Within r2SCAN+SOC, the (100) facet of white tin (tin) (d_slab = 17.3 Å) is found to have a work function of 4.1 eV. Experiment gives it a work function of 4.4 eV ((100) face).
A (001)-cut slab of FeCo (t_film ≈ 8 Å, surface ∥ parent {110}_cubic, outermost Fe → Mn) was studied in revPBE, where its density of states within about 0.2 eV of the Fermi level equals 1.534 states/eV per atom, its spin polarisation near the Fermi level equals -17.10 % and its largest spin moment on one atom equals 2.556 μB.
A (001)-cut slab of potassium fluoride (≈14-Å-thick layer) was studied in HSE06@PBE, where its theoretical band gap equals 7.1 eV.
zinc telluride(110) (d_slab = 8.6 Å) was studied in HSE06 hybrid DFT, where its electron affinity equals 2.9 eV. In the lab, ZnTe (F-43m) shows an electron affinity of 3.5 eV (300 K).
Within DFT (PBEsol), a neutral Sr vacancy in Sr2Pt5Cd5 [Amm2] (36-atom cell, from the pure elements) is found to have a formation energy of 2.7 eV.
Zn2Ca2S3Se(11-20) [P3m1, trigonal] (d_slab = 4.2 Å) was studied in r2SCAN meta-GGA, where its ionization potential equals 5.8 eV.
MoSeTe [P3m1, trigonal] was studied in HSE06@PBE, where its theoretical smallest direct gap equals 1.327 eV.
B2 ScMg(110) (d_slab = 10.1 Å) was studied in DFT-LDA, where its work function equals 3.9 eV.
Within DFT-LDA, MoVN2(11-20) [P-6m2, hexagonal] (d_slab = 4.2 Å) is found to have a density of states within about 0.2 eV of the Fermi level of 0.763 states/eV per atom.
Within HSE06 hybrid DFT, Al2NP(11-20) [P3m1, trigonal] (d_slab = 8.7 Å) is found to have a theoretical smallest direct gap of 1.956 eV.
The (010) surface of ZrO2 [Pca21] (15.2 Å film) was studied in rigid-ion Morse (force field), where its surface energy equals 2.9 J/m2. As measured, ZrO2 (monoclinic, P21/c) has a mean surface energy of 2.9 J/m² (surface enthalpy, hydrated surface, averaged over facets, calorimetry on nanoparticles).
Within r2SCAN meta-GGA, lead on the germanium site (Pb(Ge)) (site 1 of 3) in ordered Sn0.5Ge0.5 [P3m1, trigonal] (sublattice concentration 1/12) is found to have a substitution energy of 0.5 eV.
chalcopyrite magnesium germanium phosphide was studied in CHGNet 0.3.0 (machine-learned potential), where its volume equals 23 Å³/atom.
Within DFT (PBE), GaInAsSb [R3m, rhombohedral] is found to have a volume of 30 Å³/atom.
Within r2SCAN meta-GGA, calcium magnesium silicide(010) [Pnma, orthorhombic] (d_slab = 4.4 Å) is found to have a work function of 2.7 eV.
Within DFT-LDA, a 2D sheet of ordered W0.5Mo0.5S2 [Cm, monoclinic] (1-layer slab) is found to have a cleavage energy of 0.3 J/m2.
Within DFT (PBE), ordered ZnS0.5Se0.5(11-20) [P3m1, trigonal] (d_slab = 7.9 Å) is found to have a mean distance to the nearest neighbour of 2.343 Å, a distance between the film's outermost nuclei of 6.544 Å and a shortest distance between two atoms of 2.264 Å.
A neutral O vacancy in cubic BaSnO3 [Pm-3m] (40-atom cell) was studied in DFT (PBE), where its mean outward shift of the defect site's first shell of neighbours equals 0.002 Å and its largest shift of a host atom equals 0.084 Å.
CdMgZnO3 [Cm] was studied in MACE-MPA-0 (machine-learned potential), where its volume equals 14 Å³/atom.
Mg2SnSiN4 [I-4] was studied in TPSS, where its electron effective mass equals 0.25 m_e.
Al2YN3 [P2_1/m, monoclinic] was studied in SevenNet-l3i5+D3(BJ) (machine-learned potential), where its volume equals 11 Å³/atom.
zirconium pentatelluride [Cmcm, orthorhombic] was studied in rev-vdW-DF2, where its lattice constant a equals 4.012 Å, its lattice constant b equals 14.62 Å and its lattice constant c equals 13.68 Å. In the lab, it shows a = 3.987, b = 14.53, c = 13.724 Å (on the paper's own axes).
A neutral K-on-Cs antisite in CsK3Cl4 [Pm-3m] (32-atom cell, from the pure elements) was studied in r2SCAN meta-GGA (remark: doubtful: it includes the strain energy of another functional's geometry), where its formation energy equals -0.3 eV.
Within DFT (PBEsol), a neutral Si vacancy (next to 2 Si, 4 Ti and 2 Zr) in ZrTi3Si8 [Amm2] (36-atom cell, from the pure elements) is found to have a formation energy of 1.3 eV.